Simulation summary

Within PW91, trigonal Al3Pt2 (space group P-3m1) is found to have an electronic density of states near the Fermi level (within about 0.2 eV) of 0.177 states/eV per atom.
monoclinic Sn2InAu2Ag3 (space group Pm) (-2.4% uniaxial strain along [001]) was studied in WC, where its electronic density of states near the Fermi level (within about 0.2 eV) equals 0.306 states/eV per atom.
TaNbWC3 (space group P3m1) (-2.25% uniaxial strain along [0001]) was studied in WC, where its electronic density of states near the Fermi level (within about 0.2 eV) equals 0.385 states/eV per atom.
Within PBEsol, cubic Nb4N (space group Pm-3m) is found to have an electronic density of states near the Fermi level (within about 0.2 eV) of 0.957 states/eV per atom.
orthorhombic ordered TiSi0.5Ge0.5 (space group Pmmm) (+3% shear strain between [010] and [001]) was studied in PBE+SOC, where its electronic density of states near the Fermi level (within about 0.2 eV) equals 0.556 states/eV per atom.
Ti2PBr (space group P-6m2) (+1% biaxial strain in the (0001) plane) was studied in AM05, where its electronic density of states near the Fermi level (within about 0.2 eV) equals 0.696 states/eV per atom and its average vF equals 2.090 10⁵ m/s.
Within PBEsol, NiCoSi2 (space group P4/mmm) is found to have an electronic density of states near the Fermi level (within about 0.2 eV) of 0.521 states/eV per atom and an average vF of 3.966 10⁵ m/s.
Within PBEsol, rhombohedral GeSb2Te4 (GST124) (space group R-3m) (+1% biaxial strain in the (0001) plane, other dimensions held) (remark: doubtful) is found to have an electronic density of states near the Fermi level (within about 0.2 eV) of 0.328 states/eV per atom.
D022 tantalum trialuminide (+2% uniaxial strain along [110], other dimensions held) was studied in PBEsol, where its electronic density of states near the Fermi level (within about 0.2 eV) equals 0.164 states/eV per atom, its average vF equals 3.414 10⁵ m/s, its strain energy equals 5.911 meV atom⁻¹ and its uniaxial normal stress (compression negative) equals 5.875 GPa.
Within revPBE, tetragonal Co3Mn (space group P4/mmm) (+2% biaxial strain in the (001) plane, other dimensions held) is found to have an electronic density of states near the Fermi level (within about 0.2 eV) of 0.924 states/eV per atom, an average vF of 2.303 10⁵ m/s, a spin polarization near the Fermi level of -65.75 %, a highest spin moment of any atom of 3.369 μB, a strain energy of 9.849 meV atom⁻¹ and a direction-averaged in-plane stress σip (positive for tension) of 6.491 GPa. Experimentally, unstrained Co0.75Mn0.25 (alloy, Fm-3m) has an ordered moment of 0.6 μB (for Co, average moment).
Within PBEsol, MoAg (space group Cmmm) (+1.6% biaxial strain in the (001) plane, other dimensions held) is found to have an electronic density of states near the Fermi level (within about 0.2 eV) of 0.691 states/eV per atom, an average vF of 5.690 10⁵ m/s, a strain energy of 12.23 meV atom⁻¹ and a direction-averaged in-plane stress σip (positive for tension) of 7.598 GPa.
Within PBEsol, cubic BiTe (bismuth monotelluride) (space group Fm-3m) (+1.5% biaxial strain in the (110) plane) is found to have an electronic density of states near the Fermi level (within about 0.2 eV) of 0.832 states/eV per atom.
rhombohedral CrNb2Hf2C5 (space group R3m) was studied in PBE, where its electronic density of states near the Fermi level (within about 0.2 eV) equals 0.407 states/eV per atom, its spin polarization near the Fermi level equals 22.97 % and its highest spin moment of any atom equals 1.752 μB.
orthorhombic Co5Ru3 (space group Pmm2) was studied in revTPSS, where its electronic density of states near the Fermi level (within about 0.2 eV) equals 1.453 states/eV per atom.
hexagonal TaP (tantalum phosphide) (space group P-6m2) (-0.75% biaxial strain in the (11-20) plane) was studied in PBEsol, where its electronic density of states near the Fermi level (within about 0.2 eV) equals 0.150 states/eV per atom, its average vF equals 4.196 10⁵ m/s, its strain energy equals 2.413 meV atom⁻¹ and its direction-averaged in-plane stress σip (positive for tension) equals -3.214 GPa.
orthorhombic Sn8CuAu (space group C222) was studied in PBEsol (remark: doubtful), where its electronic density of states near the Fermi level (within about 0.2 eV) equals 0.458 states/eV per atom.